Formula, Symmetry, Case, experimental value, Theory, Result
zirconium mononitride, #194, -, ZrN (phase not stated): density = 7.09 g/cm³ (cubic), DFT-PBEsol, lattice constant a 3.164 Å; lattice constant c 5.440 Å; density 7.409 g/cm³; mean distance to the nearest neighbour 2.278 Å; shortest distance between two atoms 2.278 Å
niobium disilicide, #153, -, -, DFT-PBEsol, lattice constant a 4.769 Å; lattice constant c 6.566 Å
Cd₂GeSiO₆, #146, "gallium substituting for silicon (Ga(Si)), 1 in 4", -, DFT-r2SCAN, lattice constant a 5.044 Å; lattice constant c 14.97 Å; mean distance from the doped site to its 6 nearest neighbours 1.983 Å; change in volume per atom 1.573 %
MgZn₂S₃, -, "(010) thin film, about 12 Å thick ({110} on the underlying cubic axes)", -, DFT (LDA), lattice constant a 6.592 Å; lattice constant b 6.606 Å; mean distance to the nearest neighbour 2.287 Å; height between the outermost atoms 9.924 Å
Ta₂Se, #129, "sulfur substituting for selenium (S(Se)), 1 in 8", -, r2SCAN+D3(BJ), lattice constant a 3.359 Å; lattice constant c 9.868 Å; mean distance from the doped site to its 5 nearest neighbours 2.568 Å; change in volume per atom -1.023 %
fcc palladium, -, -, "a = 3.89 Å (fcc, 298 K), density = 12.02 g/cm³ (wrought metal)", DFT-PBE, lattice constant a 3.943 Å; density 11.53 g/cm³; mean distance to the nearest neighbour 2.788 Å; mean distance from Pd to its 12 nearest neighbours 2.788 Å
rock-salt NaBr, Fm-3m, "Te substituting for Br, 1 in 16", -, DFT-PBE, lattice constant a 6.072 Å; mean distance from the doped site to its 6 nearest neighbours 3.146 Å; change in volume per atom 2.016 %
SnGeSi2O8, C2/m, -, -, DFT-PBEsol, lattice constant a 8.757 Å; lattice constant b 5.760 Å; lattice constant c 4.409 Å
Sc₃GaN₄, #12, -, -, DFT-r2SCAN, lattice constant a 10.37 Å; lattice constant b 3.143 Å; lattice constant c 5.470 Å; density 4.914 g/cm³; mean distance to the nearest neighbour 2.198 Å; mean distance from Ga to its 6 nearest neighbours 2.201 Å
Sc₂BiO₄Cl, #123, -, -, DFT-PBEsol, lattice constant a 3.890 Å; lattice constant c 9.244 Å
Co₄GeSi₃, #146, -, -, DFT-PBE, lattice constant a 6.323 Å; lattice constant c 7.803 Å
orthorhombic nickel germanide, #62, -, "a = 5.381, b = 3.428, c = 5.811 Å (diffraction, on the paper's own axes)", DFT-PBE, lattice constant a 5.396 Å; lattice constant b 3.478 Å; lattice constant c 5.843 Å; density 7.956 g/cm³; mean distance to the nearest neighbour 2.354 Å; shortest distance between two atoms 2.354 Å
NbSe2, -, sheet, -, DFT (LDA), lattice constant a 3.397 Å; height between the outermost atoms 3.330 Å
WGe2, I4/mmm, -, "a = 3.32, c = 8.192 Å (β, MoSi2 type, synthesised at high pressure)", DFT-PBE, lattice constant a 3.343 Å; lattice constant c 8.300 Å
Na₂Ag₂SeTe, #99, "bromine substituting for selenium (Br(Se)), 1 in 4", -, DFT-r2SCAN, lattice constant a 4.451 Å; lattice constant c 7.573 Å; mean distance from the doped site to its 9 nearest neighbours 3.341 Å; change in volume per atom 5.952 %
hexagonal tungstic oxide, #191, "tantalum substituting for tungsten (Ta(W)), 16.7% Ta", -, DFT-PBE, lattice constant a 7.503 Å; lattice constant c 3.859 Å; mean distance from the doped site to its 6 nearest neighbours 1.977 Å; change in volume per atom 1.542 %
3R-copper indium oxide, -, "cobalt substituting for indium (Co(In)), 1 in 7", -, DFT-PBE, lattice constant a 3.316 Å; lattice constant c 17.42 Å; mean distance from the doped site to its 6 nearest neighbours 2.093 Å; change in volume per atom -2.825 %
PtSnS, P213, "I substituting for S, 25% I", -, DFT-PBEsol, lattice constant a 6.257 Å; mean distance from the doped site to its 4 nearest neighbours 2.720 Å; change in volume per atom 7.190 %
CuPt-ordered InAlP2, R3m, -, -, DFT-PBE, lattice constant a 4.049 Å; lattice constant c 19.88 Å; density 3.597 g/cm³; mean distance to the nearest neighbour 2.428 Å; shortest distance between two atoms 2.370 Å
MgZn2Se3, P3m1, "Al substituting for Zn (site 2 of 2), 1 in 8", -, DFT-r2SCAN, lattice constant a 4.114 Å; lattice constant c 9.970 Å; mean distance from the doped site to its 4 nearest neighbours 2.453 Å; change in volume per atom 1.988 %
WMo3S7Te, P3m1, "Sb substituting for Mo (site 3 of 3), 1 in 9", -, PBE+D3(BJ), lattice constant a 3.197 Å; lattice constant c 25.01 Å; mean distance from the doped site to its 6 nearest neighbours 2.821 Å; change in volume per atom 2.061 %
TiGeSi, #44, "aluminum substituting for germanium (Al(Ge)), 20% Al", -, DFT-r2SCAN, lattice constant a 3.003 Å; lattice constant b 3.488 Å; lattice constant c 8.602 Å; mean distance from the doped site to its 12 nearest neighbours 2.774 Å; change in volume per atom 0.199 %
HfRu, -, "(110) film, about 9 Å thick", -, DFT-PBE, lattice constant a 3.241 Å; lattice constant b 4.584 Å; mean distance to the nearest neighbour 2.740 Å; height between the outermost atoms 6.884 Å
HfNbCN, #160, "tantalum substituting for niobium (Ta(Nb)), 1 in 7", -, DFT-r2SCAN, lattice constant a 3.185 Å; lattice constant c 15.72 Å; mean distance from the doped site to its 6 nearest neighbours 2.221 Å; change in volume per atom -0.066 %